1. scheelite-type BaMoO4 (I41/a): SevenNet-0 (machine-learned potential) average volume per atom 17.5 Å³ per atom [lab value: volume = 16.67 Å³/atom (298 K, diffraction)]
2. Hf3Ge3N8 (R-3m), +3% biaxial strain in the (11-20) plane: DFT (r2SCAN) (remark: without LO-TO splitting) highest optical phonon frequency at Γ 829 cm^-1